Calculated properties

CsTlCoBr4 (P21/m); r²SCAN+U+rVV10; largest spin moment within a sphere 2.58 μB
TlAgScCl6 (C2); r²SCAN+rVV10; largest spin moment within a sphere 0.36 μB
Ti6SnBi (Amm2); r2SCAN meta-GGA; largest spin moment within a sphere 0.84 μB
MnRu6Si5 (Cmmm); r2SCAN meta-GGA; largest spin moment within a sphere 3.55 μB
UO2 (uranium dioxide) (Fm-3m); r²SCAN+U; largest spin moment within a sphere 1.70 μB [lab value: ordered moment = 1.74 μB (for U)]
MnNbO4 (C2/m); r²SCAN+U; largest spin moment within a sphere 3.33 μB
Y4FeGa6Ge6 (Im-3m); r2SCAN meta-GGA; largest spin moment within a sphere 2.38 μB
Zn4MnSe5 (Cm); r2SCAN meta-GGA; largest spin moment within a sphere 4.26 μB
LaCoP2 (P4/nmm); r2SCAN meta-GGA; largest spin moment within a sphere 0.49 μB
YbRu2O6 (P-31m); r2SCAN meta-GGA; largest spin moment within a sphere 1.34 μB
Li3Ni2CoO6 (C2/m); r²SCAN+U; largest spin moment within a sphere 0.99 μB
Zr3Ti2Sb3 (P63/mcm); r2SCAN meta-GGA; largest spin moment within a sphere 0.40 μB; mean spin splitting in the top 1 eV of filled states 0.025 eV; mean spin splitting in the bottom 1 eV of empty states 0.029 eV; largest spin polarisation of a current 0.0 %; best other order less best altermagnet 1.4 meV per magnetic atom
Ca2RuSbO6 (P21/c); r2SCAN meta-GGA; largest spin moment within a sphere 0.62 μB; best other order less best altermagnet -1.0 meV per magnetic atom
Na3Cr3TiS8 (R-3m); r2SCAN meta-GGA; largest spin moment within a sphere 2.74 μB
Zn2Fe3VO8 (C2/m); r²SCAN+U; largest spin moment within a sphere 4.00 μB
V4O7F5 (P1); r²SCAN+U; largest spin moment within a sphere 0.70 μB
K2Mn3S4 (P2/c); r2SCAN meta-GGA; largest spin moment within a sphere 4.08 μB
Cs2RbCrH6 (Fm-3m); r2SCAN meta-GGA; largest spin moment within a sphere 2.19 μB
VCr2Si (P42/mmc); r2SCAN meta-GGA; largest spin moment within a sphere 0.53 μB
ZrMnSb (Pnma); r2SCAN meta-GGA; largest spin moment within a sphere 3.58 μB; mean spin splitting in the top 1 eV of filled states 0.050 eV; mean spin splitting in the bottom 1 eV of empty states 0.067 eV; largest spin polarisation of a current 12 %; best other order less best altermagnet 7.0 meV per magnetic atom
MgMn4GaC2 (P-6m2); r2SCAN meta-GGA; largest spin moment within a sphere 2.55 μB; mean spin splitting in the top 1 eV of filled states 0.017 eV; mean spin splitting in the bottom 1 eV of empty states 0.024 eV; largest spin polarisation of a current 0.0 %; best other order less best altermagnet 4.9 meV per magnetic atom
RuO2F (Pnna); r2SCAN meta-GGA; largest spin moment within a sphere 1.20 μB; best other order less best altermagnet -295 meV per magnetic atom
K3BiPu2O9 (C2); r²SCAN+U; largest spin moment within a sphere 1.94 μB; mean spin splitting in the top 1 eV of filled states 0.057 eV; mean spin splitting in the bottom 1 eV of empty states 0.024 eV; best other order less best altermagnet 0.2 meV per magnetic atom
Cr2Pd6Pt (Fmmm); r2SCAN meta-GGA; largest spin moment within a sphere 3.16 μB
BaMn2V2O8 (I41/acd); r²SCAN+U; largest spin moment within a sphere 4.15 μB; best other order less best altermagnet -1.7 meV per magnetic atom
PtRhF6 (C2); r2SCAN meta-GGA; largest spin moment within a sphere 0.51 μB
CrCoGe (P63/mmc); r2SCAN meta-GGA; largest spin moment within a sphere 2.91 μB; mean spin splitting in the top 1 eV of filled states 0.078 eV; mean spin splitting in the bottom 1 eV of empty states 0.12 eV; largest spin polarisation of a current 0.0 %; best other order less best altermagnet 24 meV per magnetic atom
Co6NiP4 (P-6m2); r2SCAN meta-GGA; largest spin moment within a sphere 0.58 μB
MnPtCu4 (C2/m); r2SCAN meta-GGA; largest spin moment within a sphere 3.97 μB
Li3PaZr2Se6 (C2/m); r2SCAN meta-GGA; largest spin moment within a sphere 0.93 μB
LiMgHgF6 (C2/c); r2SCAN meta-GGA; largest spin moment within a sphere 0.33 μB; best other order less best altermagnet -6.6 meV per magnetic atom
MgRuTaO6 (P42nm); r2SCAN meta-GGA; largest spin moment within a sphere 1.54 μB; best other order less best altermagnet -37 meV per magnetic atom